Simulation summary

ωB97M-V/SMD//B3LYP-D4 predicts that the second intermediate in the aqueous cleavage of the Ge-O bond of GeH2(SiH3)-OH (a cluster model of SiGe) by F⁻ (3 further explicit waters, etchant at 1 mol/L, associative path; at this point: adduct) has a Wiberg bond order between the central Ge and the leaving O of 0.25, a q_IAO(central Ge) of 0.69 e, an IAO charge q(O) of the leaving atom of -0.79 e and a Wiberg bond index (WBI) for the new Ge-F bond of 0.45.
r²SCAN predicts that the C–Hf complex (C_{Si}–Hf_{Si}) in alpha-quartz silica (P3221, #154) (charge +1, C1 symmetry) has a ⟨d(C–O)⟩ over 2 O neighbors of the defect C of 1.268 Å and a total spin moment m_spin of 1 Bohr magnetons.
ωB97X-D3(BJ) predicts that the reactant-side complex along the gas-phase abstraction path from In(CH3)3 + CH3 to In(CH2)(CH3)2 + CH4 (doublet) has a ΔS with respect to the free reactants at 298 K and 1 bar of -118.8 J/(mol K), an In–C bond length (additional bond between the reactants) of 2.76 Å, an order of the additional indium-carbon bond between the two reacting species from Mayer analysis of 0.26, a Hirshfeld fragment charge (first reactant) of -0.13 e and a net unpaired spin population on the atoms from the first reactant of 0.14.
LAK + defect scattering theory predicts that a Si-on-Zr antisite in ZrSi2 (zirconium disilicide) (Cmcm, #63) (remark: not checked against measurements) has a direction-averaged residual resistivity per atomic percent in the dilute limit of 18.7 μΩ cm per at.%.
a mean-field microkinetic model on optB88-vdW//rev-vdW-DF2 (worse than guessing on published processes) predicts that Rh thermal ALD on Rh(111) with Rh(CH2CHCH2)3 as the precursor and H2O as the co-reactant (doses: 10 Pa for 2 s then 100 Pa for 10 s, with 5 s purges) (remark: this model missed its lab check; the model has no sink for the precursor's carbon, so any that stays limits growth; self-limited growth) has a net number of Rh atoms deposited per unit area per cycle at 300 °C of 1.4 atoms/nm² and a net number of Rh atoms deposited per unit area per cycle at 400 °C of 1.7 atoms/nm².
RPBE-D3//r2SCAN+rVV10 predicts that adsorbed TaCl5 on clean MgO(100) (coverage 0.71 per nm², intact) (remark: not checked against measurements; a bond of the surface opens) has a binding energy to the surface (negative if bound) of -2.59 eV.
transition-state theory on r2SCAN-D4//PBE0-D3(BJ) predicts that the gas-phase reaction TaEt5 + H2O → TaEt4(OH) + C2H6 (remark: not checked against measurements; the barrier from the reactants' complex may be much higher) has a common logarithm of the pseudo-unimolecular rate constant in s⁻¹ at 200 °C with the co-reactant at 100 Pa of 1.3, a common logarithm of the pseudo-unimolecular rate constant in s⁻¹ at 300 °C with the co-reactant at 100 Pa of 1.4 and a common logarithm of the pseudo-unimolecular rate constant in s⁻¹ at 400 °C with the co-reactant at 100 Pa of 1.6.
r²SCAN gives a Zn atom (bonded to 4 O; 3.66 Å from the defect) at an O vacancy (charge 0; the missing O was bonded to 2 Ga and 1 Zn; nearest metals Zn at 1.6 Å, Ga at 1.6 Å, Ga at 2.7 Å, Zn at 3.7 Å and Ga at 3.7 Å) in amorphous oxide of Ga and Zn in the atomic ratio 1:1 (remark: not checked against measurements; a learned potential made the glass; with the core hole its sign may differ) a ΔE_B(Zn 1s, initial state) with respect to the pristine-film Zn average of 0.23 eV and a change in the atom's initial-state Zn 1s binding energy on introducing the defect of 0.05 eV.
r²SCAN predicts that an O atom (bonded to 2 In and 1 Zn; 2.73 Å from the defect) at an O vacancy holding one H (charge -1; as H on metal; the missing O was bonded to 3 In and 1 Ga; nearest metals Ga at 1.6 Å, In at 2.2 Å, In at 2.4 Å, In at 2.5 Å and Ga at 3.4 Å) in amorphous In-Ga-Zn oxide (In:Ga:Zn = 2:1:2) (remark: such values missed their lab check; a learned potential made the glass; the structure isn't a minimum in HSE06; it may ionize in a larger cell; metals trap two of the electrons, and in HSE06 such forms are almost never as stable as charge +1) has a C_Q(¹⁷O) of 4.33 MHz and a η_Q of 0.42.
HSE06 on r2SCAN+rVV10 geometries predicts that non-polar orthorhombic (Pbcn) HfO2 with Be on 6.25% of the cation sites and compensating vacancies on 3.12% of the O sites (stress-free, one quasi-random Hf30Be2O62 cell) (remark: not checked against measurements) has a theoretical band gap E_g (counting any defect levels) of 5.83 eV.
r2SCAN with HSE06 band edges gives a substitutional Se impurity at the N site in α-silicon nitride (on the 6c site with 3 Si neighbours at a mean 1.73 Å, with the pure elements as reservoirs) (remark: not converged with the cell's size; not checked against measurements) a formation energy ΔE_f with the Fermi level at the center of the bandgap of 5.70 eV and a favoured charge state with the Fermi energy at the middle of the band gap of 1 e.
LAK on r2SCAN geometries predicts that an O atom (bonded to 1 In, 1 Ga and 1 Zn; 3.27 Å from the defect) at interstitial H (charge -1; as a hydroxyl; nearest metals Ga at 2.5 Å, Zn at 2.7 Å, In at 2.8 Å, In at 3.1 Å and In at 3.1 Å) in a-InGaZnO4 at a low density of 4.75 g/cm³ (remark: such values missed their lab check; a learned potential made the glass; metals trap two of the electrons, and in HSE06 such forms are almost never as stable as charge +1; includes a lasting rearrangement of the glass) has a C_Q(¹⁷O) of 5.52 MHz.
B3LYP-D4/C-PCM predicts that the second TS of Si-N bond scission by the H2F3⁻ ion in aqueous solution (Si(NH2)3-N(SiH3)2 cluster model of silicon nitride) (3 further explicit waters, etchant at 1 mol/L, associative path; at this point: H transfer) has a Si-N bond distance (bond to the leaving group) of 1.841 Å and an imaginary frequency (absolute value) of 445 cm^-1.
r2SCAN ΔSCF on r2SCAN+rVV10 geometries predicts that a surface In atom (bonded to 3 P, and to S of the adsorbate; 0.4 Å below the adsorbate-free surface's top heavy atom) beside intact adsorbed EtSH on bare InP(110) (coverage 0.68 per nm²) (remark: its lab check passed, but had no case like this; its calibration, in a metal, may not carry over) has an In 3d5/2 BE (vs. E_vac of the adsorbate-free surface, one-point calibration to experiment) of 449.30 eV.
HSE06 on r2SCAN geometries predicts that an In atom (neighbours O at 2.04, 2.05, 2.07 and 2.08 Å; nearest metal Ga at 3.27 Å; 4.55 Å from the defect) at an O vacancy (charge +1; the missing O was bonded to 1 In, 1 Ga and 2 Zn; nearest metals Ga at 1.7 Å, Zn at 2.1 Å, Zn at 2.2 Å, In at 2.4 Å and Zn at 3.5 Å) in amorphous indium gallium zinc oxide with an atomic ratio of In:Ga:Zn = 4:2:3 (remark: a learned potential made the glass; this form is never the stable one in HSE06) has an integrated s spin density within the atom's PAW sphere of 0.003 electrons, a p-electron spin moment of the atom within its PAW sphere of 0.002 electrons and a spin-up minus spin-down d occupation in the atom's PAW sphere of 0.000 electrons.
RPBE at r2SCAN's lattice predicts that the C–Zn complex (C_{Al}–Zn_{Al}) in alpha-aluminum oxide (R-3c, #167) (charge +2, C1 symmetry) has a ⟨d(C–O)⟩ over 3 O neighbors of the defect C of 1.304 Å.
PBE0-D3(BJ)//ωB97X-D3(BJ) gives the electron-induced dipolar dissociation of gaseous SiF2Br2 into F⁻ and SiFBr2⁺ (remark: not checked against measurements) a minimum energy thermochemically required for the reaction at 0 K of 11.13 eV.
RPA@PBEsol//r2SCAN+rVV10 predicts that the CF2 adsorption complex on clean Cu(111) (coverage 1.14 per nm², intact) (remark: not checked against measurements) has a binding energy to the surface (negative if bound) of -0.92 eV.
ωB97X-D3(BJ) predicts that the transition state of the gas-phase ligand exchange MoF6 + SiH(CH3)3 → MoHF5 + SiF(CH3)3 (singlet path) has a r_Si–F (forming bond) of 2.10 Å and a Si–F Mayer bond order (forming bond) of 0.31.
HISS predicts that a Si₂Ge≡Ge• centre near the SiO2/relaxed Si0.5Ge0.5(001) interface (1.4 Å into the Si0.5Ge0.5 from interface 1) (remark: one site in one model; shallow levels aren't counted) has a thermodynamically stable charge state for E_F at the Si0.5Ge0.5 valence band maximum of 1 e and a charge state with the lowest formation energy for E_F at the CBM of Si0.5Ge0.5 of -1 e.
HSE predicts that a Ta substitutional in diamond cubic silicon (Fd-3m, #227) (charge +1, Ta relaxed off the site) (remark: from a small supercell, whose images affect the defect strongly) has a minimum principal value of the onsite force-constant tensor Φ_ii of the tantalum atom of 6.9 eV/Å², a middle eigenvalue of the on-site force-constant matrix of Ta of 19.8 eV/Å² and an on-site IFC of Ta (stiffest axis) of 19.8 eV/Å².
PBE0-D3(BJ)//ωB97X-D3(BJ) gives dissociative electron attachment to gas-phase GaF3 yielding GaF2⁻ + F (remark: not checked against measurements) a minimum energy thermochemically required for the reaction at 0 K of 2.16 eV.
r²SCAN predicts that SrIrP (P213, #198) has a unit-cell edge length a of 6.341 Å. Experiment gives it a = 6.325 Å (powder diffraction).
PBE0-D3(BJ)//ωB97X-D3(BJ) predicts that the reaction Co(CO)(NO)(PH3)(g) → Co(CO)(NO)(g) + PH3(g) (remark: not checked against measurements) has a ΔE_diss(0 K) of 1.19 eV.
HSE gives a divacancy (V2) (Vac_{C}–Vac_{C}) in C (carbon) (Fd-3m, #227) (charge +1, spin 1/2, about Cs symmetry, nucleus: C with 3 C at 1.49 to 1.51 Å, 3.1 Å from the atom with the most spin) (remark: may be spin-contaminated) an A_iso(¹³C) of -65.5 MHz, a ¹³C anisotropic hyperfine parameter b (A∥ = a + 2b) of -24.3 MHz, a local spin population from Voronoi analysis of -0.242 electrons, a PAW-sphere s spin population of the atom of -0.014 electrons and an atomic p spin population ρ_p (PAW sphere) of -0.139 electrons.
PBEsol (partly with r2SCAN force constants) + 3- and 4-phonon and isotope scattering predicts that bixbyite indium(III) oxide (remark: not checked against measurements) has a mean inverse phonon lifetime at 0.5 THz and 300 K of 3.5 ns⁻¹, a mean inverse phonon lifetime at 1 THz and 300 K of 13 ns⁻¹, a mean inverse phonon lifetime at 1.5 THz and 300 K of 31 ns⁻¹, a mean inverse phonon lifetime at 2 THz and 300 K of 57 ns⁻¹, a mean inverse phonon lifetime at 3 THz and 300 K of 120 ns⁻¹ and a mean inverse phonon lifetime at 4 THz and 300 K of 190 ns⁻¹.
transition-state theory on r2SCAN+rVV10 gives the reaction PhCOOH → C7H5O2* + H* (by C-H scission; PhCOOH = benzoic acid) on clean ruthenium (0001) surface (1.01 nm² cell, gas at 10 Pa) (remark: this method missed its lab check on sticking probabilities; assumes that the H is carried off; with estimated vibrations) a log10 of the site-normalized net reaction rate in s⁻¹ at 150 °C, with competing channels neglected of 4.1, a log10 of the site-normalized net reaction rate in s⁻¹ at 250 °C, with competing channels neglected of 4.3, a log10 of the site-normalized net reaction rate in s⁻¹ at 350 °C, with competing channels neglected of 4.3 and a log10 of the site-normalized net reaction rate in s⁻¹ at 450 °C, with competing channels neglected of 4.2.
r2SCAN+rVV10 gives Y substituting for Hf at the 180° domain wall on (010) in ferroelectric orthorhombic (Pca2_1) HfO2 (with the tetragonal pattern reversed and the polar layers in register, which is locally Pbca, charge -1, defect at (0, 0, 0) of the non-polar parent's cell, one defect per 53 Å² of wall, wall moving with oxygen crossing the cation plane) (remark: not checked against measurements) an activation energy for motion of an equal area of pristine domain wall of 0.826 eV.
LAK ΔSCF on r2SCAN geometries gives a Hf atom (bonded to 5 O at 1.95 to 2.41 Å and 1 N at 2.19 Å; 3.2 Å from the defect's centre; 2.3 Å into the monoclinic HfO2(010) from the electrode's outer plane) at an O vacancy (4.2 Å into the monoclinic HfO2(010) from the electrode's outer plane) in a stack of TiN(001)/HfO2(010)/TiN(001) heterostructure with HfO2 in the monoclinic phase (remark: atoms' shifts narrowly missed their lab check; one small model of the interface; the stack has a lower, rebuilt form; atoms move off their sites; a final state screened by an electron from the metal, up to 1 eV under the poorly screened one; the oxide's binding energies are probably too high) an offset of the solid's Fermi-referenced Hf 4f binding energy from the vacuum-referenced Hf 4f ionization energy of gaseous HfF4 of -8.57 eV.
rev-vdW-DF2 gives W in place of one Si atom 3.0 Å below the Co/Si-terminated CoSi(100) surface (remark: this method missed its lab check on pure metals) an E_seg (vs. equivalent site 4.4 Å deep, negative when this site is preferred) of -0.06 eV.
ωB97M-V/SMD//B3LYP-D4 gives the wet-etch step in which aqueous HF2⁻ breaks the Si-O bond of the SiO2 cluster model Si(OH)3-OSiH3 (3 further explicit waters, etchant at 1 mol/L, associative path) (remark: this method missed its lab check) a gas-phase electronic contribution to the activation free energy at 25 °C of -91.4 kJ/mol, a contribution of implicit solvation to the free energy of activation at 25 °C of 69.6 kJ/mol, a zero-point energy contribution to the Gibbs free energy of activation at 25 °C of 10.3 kJ/mol, a thermal enthalpy correction to ΔG‡ (excluding ZPE) at 25 °C of -3.4 kJ/mol and a ΔG‡ − ΔH‡ at 25 °C (entropic term, −TΔS‡) of 59.5 kJ/mol.
r2SCAN+rVV10 gives a shorted capacitor of wurtzite AlN (0001) between NbN(110) electrodes (8 cation planes thick, rock-salt NbN strained to fit the film, abrupt single-domain model) (remark: not checked against measurements) an electrode ε_2 (lower principal value, matched to film, tensile +) of -0.4 % and a higher principal misfit strain in the electrode fitted to the film (+ tensile, − compressive) of 1.7 %.